[r2SCAN meta-GGA] rhombohedral CuLaO3, +2.4% strain applied along the [0001] axis: volume = 12 Å³ per atom [experiment: unstrained CuLaO3 (R-3c): volume = 11.54 Å³/atom (diffraction)]
[PET-OMAD-S (machine-learned potential)] rocksalt CaTe: volume = 31 Å³ per atom [experiment: volume = 31.93 Å³/atom (diffraction)]
[PET-OMat-S (machine-learned potential)] ZnPtLa2N (space group #123): volume = 21 Å³ per atom
[r2SCAN+rVV10] WTe3Se8 (space group #166): volume = 27 Å³ per atom
[PET-MAD-S 1.6 (machine-learned potential)] AlInBP3 (space group #8): volume = 19 Å³ per atom
[rVV10] CrSeTe (space group #156): volume = 24 Å³ per atom
[PET-MAD-S 1.6 (machine-learned potential)] B2PAs (space group P-4m2), -2.4% uniaxial strain along [100]: volume = 12 Å³ per atom
[HSE06 hybrid DFT] TiSe (space group #194), +0.5% strain applied along the [0001] axis: volume = 17 Å³ per atom [experiment: unstrained TiSe (P63/mmc): volume = 17.06 Å³/atom (diffraction)]
[HSE06 hybrid DFT] Hg4BeTe5 (space group #82): volume = 32 Å³ per atom
[HSE06 hybrid DFT] Pt3Ru2 (space group #166), (0001) in-plane biaxial strain of +1.6%: volume = 15 Å³ per atom
[HSE06 hybrid DFT] Nb2PtPd (space group I4/mmm): volume = 16 Å³ per atom
[DFT-LDA] Pt5Ir (space group #12): volume = 15 Å³ per atom
[PET-OMAD-S (machine-learned potential)] LiHSe (space group #160): volume = 15 Å³ per atom
[WC] Al9CuRu2 (space group #164): volume = 14 Å³ per atom
[PET-MAD-S 1.6 (machine-learned potential)] InPd7 (space group #139), +2% strain applied along the [100] axis: volume = 15 Å³ per atom
[PET-MAD-S 1.6 (machine-learned potential)] BiTeF (space group #186), (0001) in-plane biaxial strain of -2%: volume = 27 Å³ per atom
[r2SCAN meta-GGA] Ca4Cu4SbAs3 (space group I4mm): volume = 20 Å³ per atom
[r2SCAN+D3(BJ)] K3AuSeS (space group R3c): volume = 32 Å³ per atom
[SevenNet-0 (machine-learned potential)] ordered GeAs0.5P0.5 (space group #109): volume = 20 Å³ per atom
[rigid-ion Morse (force field)] ZnBaO2 (space group #152): volume = 17 Å³ per atom [experiment: volume = 17.00 Å³/atom (diffraction)]
[CHGNet 0.3.0 (machine-learned potential)] AgAlO2 (space group P63/mmc), -1.5% biaxial strain in the (11-20) plane: volume = 11 Å³ per atom [experiment: unstrained AgAlO2 (P63/mmc): volume = 11.09 Å³/atom (diffraction)]
[DFT-LDA] Cu3AgPd2 (space group #123): volume = 13 Å³ per atom
[EAM (force field)] Ti4CuAl3 (space group P4/mmm): volume = 17 Å³ per atom
[DFT (PBEsol)] AuAt (space group #216): volume = 35 Å³ per atom